Simulation summary

formula & space group & case & functional & remark & result & lab value \\
\hline
In7P6Sb & R3m & - & r²SCAN & - & V/N 27 Å3/atom & - \\
V$_{11}$Co & Immm, orthorhombic & +1.2% uniaxial strain along [001] & HISS & - & calculated bandgap energy 0.0 eV & - \\
Ca$_{3}$MnN$_{3}$ & Cmcm, orthorhombic & - & HSE & not the ground state & magnetization M 0.3 μB/atom & - \\
KTcCl$_{6}$ & R$\bar{3}$m, rhombohedral & - & GGA-PBEsol & - & bulk modulus K 16 GPa & - \\
C$_{12}$H$_{12}$N$_{2}$Te$_{2}$ & P$\bar{1}$, triclinic & at 2 GPa & r2SCAN+D3(BJ) & - & hole effective mass (harmonic mean over directions) 0.951 m_e & - \\
PbSiGe2 & Amm2 & - & GGA-PBEsol & - & DOS within ~0.2 eV of E$_{F}$ 0.093 states/eV per atom & - \\
IrPt & I4$_{1}$/amd, tetragonal & - & r²SCAN & - & Debye temperature from elastic constants 350.9 K & - \\
LuCoC2 & P4/nmm & - & GGA-PBEsol & - & bulk modulus K 211 GPa & - \\
U2Ru2Ga & P4/mbm & - & r²SCAN & doubtful: it includes the strain energy of another functional's geometry & ΔE$_{f}$ -0.3 eV atom⁻¹ & - \\
Sr2UCu2S5 & C2/m & +3% shear strain between [001] and [010] & GGA-PBEsol & - & largest local spin magnetic moment μ$_{spin}$ 1.948 μ_B; E$_{strained}$ − E$_{unstrained}$ 1.816 meV/atom; shearing stress (τ) 0.927 GPa & - \\
Sc$_{2}$AsSbO$_{8}$ & Cmmm, orthorhombic & - & SevenNet-0 (machine-learned potential) & - & bulk modulus K 174 GPa & - \\
K4AuI2Cl & Imma & - & BEEF-vdW & doubtful: it includes the strain energy of another functional's geometry & energy relative to the ordered P$\bar{1}$ structure -4.659 meV/atom & - \\
TaNbSe$_{5}$ & Pm, monoclinic & - & r²SCAN & - & crystal density 5.577 g/cm^3; average nearest-neighbour interatomic distance 2.504 Å; a 5.146 Å; lattice parameter b 4.984 Å; lattice constant c 8.177 Å; lattice parameter β (conventional cell) 108.3 deg & - \\
Ca4PbBi2O2 & Pmm2 & - & HLE17 & - & calculated bandgap energy 0.8 eV & - \\
La2YSbP & Pmc21 & - & r²SCAN & - & a 4.282 Å; lattice parameter b 8.216 Å; lattice constant c 8.188 Å; crystal density 5.988 g/cm^3; average nearest-neighbour interatomic distance 3.060 Å & - \\
Nb$_{3}$Pt$_{2}$ & P6$_{3}$/mmc, hexagonal & - & GGA-PBEsol & - & crystal density 11.73 g/cm^3; average nearest-neighbour interatomic distance 2.640 Å; a 3.965 Å; lattice constant c 13.90 Å; average Nb-site bond length (first coordination sphere) 2.723 Å & - \\
Pt$_{7}$Cu & Fm$\bar{3}$m, cubic & +2% biaxial strain in the (001) plane & GGA-PBEsol & - & V/N 15 Å3/atom & unstrained Pt7Cu (Fm-3m): volume = 14.77 Å³/atom (diffraction) \\
C$_{8}$H$_{2}$Cl$_{4}$O$_{4}$ & C2/m, monoclinic & at 6 GPa & r2SCAN+rVV10 & - & hole effective mass (harmonic mean over directions) 2.561 m_e & - \\
Cu$_{4}$Zn$_{3}$ & Immm, orthorhombic & at 7.5 GPa & r²SCAN & - & a 2.608 Å; lattice parameter b 3.459 Å; lattice constant c 18.17 Å; crystal density 9.120 g/cm^3; average nearest-neighbour interatomic distance 2.515 Å; shortest Zn nearest-neighbour distance 2.505 Å & - \\
SbGaCl6 & C2 & - & HSE06+D3 & - & V/N 27 Å3/atom & SbGaCl6 (P21/c): volume = 29.48 Å³/atom (diffraction) \\
La$_{3}$IrNi$_{2}$Pb$_{3}$ & P$\bar{6}$2m, hexagonal & -1.5% biaxial strain in the (0001) plane & BLYP & - & DOS within ~0.2 eV of E$_{F}$ 0.519 states/eV per atom & - \\
GaNbO4 & C2/m & +1.5% biaxial strain in the (001) plane & GGA-PBEsol & doubtful & hole effective mass (harmonic mean over directions) 2.730 m_e & - \\
VCo$_{4}$Ga$_{3}$ & Cmcm, orthorhombic & at 10 GPa & GGA-PBEsol & - & V/N 11 Å3/atom & - \\
CFN & Imm2 & at 1 GPa & r2SCAN+D3(BJ) & - & lattice constant c 5.239 Å; crystal density 1.729 g/cm^3; average nearest-neighbour interatomic distance 1.186 Å; shortest N nearest-neighbour distance 1.155 Å; longest N bond length in the first coordination shell 1.155 Å; relative volume change -9.657 % & - \\